First-principles data

PET-OMAD-S+D3(BJ) (machine-learned potential) predicts that tin scandium telluride (SnSc₆Te₁₀) [R3̄m, no. 166] (+1.5% biaxial strain in the (0001) plane) has a volume of 27.6 Å³ per atom.
vdW-DF gives C24H12Cl4N4O2S8 [P-1] a density of states within about 0.4 eV of the Fermi level of 0.083 states/eV per atom.
r²SCAN gives rock-salt InP [Fm-3m] a density of states within about 0.2 eV of the Fermi level of 0.508 states/eV per atom and a mean Fermi velocity of 6.988 10⁵ m/s.
DFT-LDA predicts that Zr₆SiAs₂ [P6̄2m, no. 189] has a density of states within about 0.2 eV of the Fermi level of 0.365 states/eV per atom.
SCAN+rVV10 gives titanium niobium nitride (Ti₄NbN₅) [I4/mmm, no. 139] (on the lattice of Ti4CrN5) a density of states within about 0.2 eV of the Fermi level of 0.384 states/eV per atom.
GGA-PBEsol gives Mg4ZnCdO6 [C2] (+1% uniaxial strain along [010]) a volume of 10.2 Å³ per atom.
r²SCAN+SOC gives intermetallic HfTiNbGa [P4mm, no. 99] a volume of 17.8 Å³ per atom.
GGA-PBEsol predicts that intermetallic NbFe₂Au₈ [C2/m, no. 12] (on the lattice of NbFe2Pd8) has a density of states within about 0.4 eV of the Fermi level of 0.557 states/eV per atom, a spin polarisation near the Fermi level of -35.81 % and a largest spin moment on one atom of 2.751 μB.
HSE gives ordered Ag₂ZnSi₀.₅Ge₀.₅Se₂Te₂ [C2, no. 5] a density of 5.608 g/cm³, a mean distance to the nearest neighbour of 2.506 Å, a lattice constant a of 8.791 Å, a lattice constant b of 11.44 Å, a lattice constant c of 8.770 Å and a β of the conventional cell of 91.52 °.
GGA-PBEsol predicts that chalcopyrite AgInSe₂ [I4̄2d, no. 122] (+0.8% uniaxial strain along [001]) has an energy relative to the unstrained cell of 0.111 meV/atom and a uniaxial stress, positive in tension of 0.193 GPa.
r²SCAN+D3(BJ) gives C₁₂Cl₈N₄Se₂ [C2/m, no. 12] a volume of 17.4 Å³ per atom.
r²SCAN gives Y3IrAl3SnGe [P-6] (-0.75% uniaxial strain along [11-20]) a lattice constant a of 7.108 Å, a lattice constant c of 4.270 Å, a density of 6.529 g/cm³, a mean distance to the nearest neighbour of 2.767 Å, a shortest distance from Ge to its first shell of neighbours of 2.801 Å and a longest distance from Ge to its first shell of neighbours of 2.992 Å.
SCAN gives GeTe₃ [P2₁/m, no. 11] (remark: doubtful: it includes the strain energy of another functional's geometry) a formation energy of 0.05 eV per atom.
r²SCAN gives Mg2CdZnTe4 [Cm] a volume of 32.8 Å³ per atom.
HSE06@PBE gives Na₂SeO₄ [Cmcm, no. 63] (+1.5% uniaxial strain along [010]) a calculated band gap of 5.47 eV.
r²SCAN+D3(BJ)+SOC gives ScSiSe₃ [P3̄1m, no. 162] a hole mass (harmonic mean over directions) of 1.555 m_e.
GGA-PBEsol gives ordered MnAl₁.₅Ga₁.₅ [C222, no. 21] (+1.2% biaxial strain in the (001) plane) a longest distance from Mn to its first shell of neighbours of 2.740 Å and a strain normal to the (001) plane of -0.661 %.
vdW-DF3-opt2 gives Zn₂SnPbAs₂Sb₂ [P1, no. 1] a density of states within about 0.4 eV of the Fermi level of 0.190 states/eV per atom.
WC predicts that K₃Cl₂Br [P3̄m1, no. 164] has a calculated smallest direct gap of 4.609 eV.
GGA-PBEsol gives intermetallic Ta₄Mo₃ [I4mm, no. 107] a volume of 16.5 Å³ per atom.
GGA-PBEsol predicts that indium molybdenum oxide (In₆MoO₁₂) [R3̄, no. 148] has a volume of 12.3 Å³ per atom.
DFT-LDA predicts that yttrium phosphide (YP) [Cmcm, no. 63] has a volume of 20.6 Å³ per atom. When YP (Fm-3m) is measured, the volume is 22.69 Å³/atom (diffraction).
PET-OMat-S (machine-learned potential) predicts that intermetallic Zr₄Al [I4/mmm, no. 139] has a lowest optical phonon at the zone centre (negative if imaginary) of 81.31 cm⁻¹.
GGA-PBEsol predicts that intermetallic PaRu₂In [Fm3̄m, no. 225] (-1.6% biaxial strain in the (001) plane) has a lowest optical phonon at the zone centre (negative if imaginary) of 100.4 cm⁻¹.